compound  space group  system  functional  remark  result  experimental value
monoclinic WSTe  P2/m, no. 10  on the lattice of TiSTe  LDA  -  DOS near EF (about ±0.2 eV) 0.488 states/eV per atom  -
monoclinic Cr3NiP4  Cc, no. 9  -  r²SCAN  -  calculated bandgap energy 0.00 eV  -
SnBiSe3  R-3  -  r2SCAN+D3(BJ)  -  average volume per atom 29.4 Å³/atom  -
Fe3Al  Fm-3m  -1.2% uniaxial strain along [111]  r²SCAN  doubtful  average volume per atom 12.1 Å³/atom  -
Cd2Mg8Se3STe6  Pm  -  SCAN0  -  calculated smallest direct gap 2.811 eV  -
Ca2LaPt2PdGa3  Amm2  at 6 GPa  r²SCAN  -  calculated density 8.856 g/cc; mean nearest-neighbor separation 2.723 Å; min. Ca–1NN distance 2.899 Å; maximum distance from Ca to its first-shell neighbors 3.234 Å; volume change -5.931 %  -
triclinic C7H6N4S  P-1, no. 2  at 0.5 GPa  r2SCAN+D3(BJ)  -  average volume per atom 10.2 Å³/atom  C7H6N4S (P-1) at ambient pressure: volume = 11.13 Å³/atom (100 K, diffraction)
triclinic Ge4RuP4  P1, no. 1  -2.25% uniaxial strain along [100]  HSE06  -  average volume per atom 17.8 Å³/atom  -